CdGa4P4Se (R3m, rhombohedral) was studied in r²SCAN, where its calculated smallest direct gap equals 1.669 eV.

Within LDA, Li2CdIn (F-43m, cubic) is found to have a density of states within about 0.2 eV of the Fermi level of 0.259 states/eV per atom and a mean Fermi velocity of 10.87 10⁵ m/s.

WMoSi3C5 (R3m, rhombohedral) (-4.5% biaxial strain in the (0001) plane) was studied in r²SCAN, where its density of states within about 0.2 eV of the Fermi level equals 0.407 states/eV per atom, its energy relative to the unstrained cell equals 81.11 meV/atom and its mean in-plane stress, positive in tension equals -26.59 GPa.

Within BEEF-vdW, monoclinic Gd2O3 (C2/m) is found to have a largest spin moment on one atom of 6.761 μB.

Within r²SCAN, YCu4Al2 (I4/mmm, tetragonal) (-1.2% biaxial strain in the (001) plane) is found to have a strain normal to the (001) plane of 0.526 %.

Within r2SCAN+D3(BJ), C4MnNSe5 (C2/c, monoclinic) is found to have a formation energy of 0.89 eV per atom.

EuZnBi (P63/mmc, hexagonal) was studied in PBEsol+SOC, where its net magnetic moment equals 2.37 μB per atom.

Within BEEF-vdW, TaMoN (P4/nmm, tetragonal) is found to have a density of states within about 0.2 eV of the Fermi level of 0.274 states/eV per atom.

Within LDA, Sb3Te4 (R-3m, rhombohedral) is found to have a density of states within about 0.2 eV of the Fermi level of 0.504 states/eV per atom.

Within rVV10, AuC2N3 (Cmcm, orthorhombic) (remark: without LO-TO splitting) is found to have a highest zone-center phonon frequency of 2349 cm⁻¹.

As measured, unstrained Cu2ZnGeSe4 (I-42m) has a volume of 21.73 Å³/atom (diffraction). stannite-type Cu2ZnGeSe4 (+3% uniaxial strain along [110]) was studied in HISS+SOC, where its volume equals 22.1 Å³ per atom.

Mo2W3Ni (Amm2, orthorhombic) (at 8 GPa) was studied in HSEsol, where its density of states within about 0.2 eV of the Fermi level equals 0.689 states/eV per atom.

V6Cr5Al (Immm) was studied in PBEsol, where its lowest optical phonon at the zone centre (negative if imaginary) equals 159.9 cm⁻¹.

Within r²SCAN, MoNbCo2Si4 (P-4m2, tetragonal) is found to have a density of states within about 0.2 eV of the Fermi level of 0.840 states/eV per atom.

When unstrained Fe2O3 (R-3c) is measured, the volume is 10.06 Å³/atom (diffraction). post-perovskite Fe2O3 (Cmcm) (-2.4% biaxial strain in the (010) plane) was studied in rigid-ion Morse (force field), where its volume equals 8.7 Å³ per atom.

Within PBEsol, Li4In2Al2Se3S5 (P1, triclinic) (+0.5% biaxial strain in the (100) plane) is found to have a mean electron effective mass of 0.31 electron masses.

Within r2SCAN+SOC, Cd4AgAl3 (P4/mmm, tetragonal) is found to have a volume of 19.2 Å³ per atom.

Ba2CoNiSb2 (P-6m2, hexagonal) was studied in rev-vdW-DF2 (remark: doubtful: it includes the strain energy of another functional's geometry), where its formation energy equals -0.51 eV per atom.

Within PBEsol, MgZnSe2 (P-6m2, hexagonal) is found to have a shear modulus (Hill average) of 17.50 GPa, a Young's modulus (Hill average) of 47.62 GPa, an elastic constant C11 of 85.88 GPa, an elastic constant C12 of 65.04 GPa, an elastic constant C13 of 35.42 GPa and an elastic constant C33 of 76.74 GPa.

Within r2SCAN+rVV10, In2ZrCl6 (R-3, rhombohedral) (remark: doubtful: the result may have an error that comes from the set-up or the analysis) is found to have a mean electron effective mass of 1.82 electron masses.

MoCo4Al5 (P4/mmm, tetragonal) (+2.4% biaxial strain in the (001) plane) was studied in HSE06, where its volume equals 12.2 Å³ per atom.

half-Heusler TbPtBi (on the lattice of TbPtSb) was studied in LDA (VWN), where its net magnetic moment equals 1.99 μB per atom.

Ir3Co (I4/mmm, tetragonal) was studied in r²SCAN, where its density of states within about 0.2 eV of the Fermi level equals 0.749 states/eV per atom, its mean Fermi velocity equals 4.845 10⁵ m/s, its spin polarisation near the Fermi level equals -16.30 % and its largest spin moment on one atom equals 2.065 μB.

MgCd2Sn2Se5 (R-3m, rhombohedral) (R-3m order with 20% unlike pairs) was studied in PBEsol, where its calculated band gap equals 0.00 eV.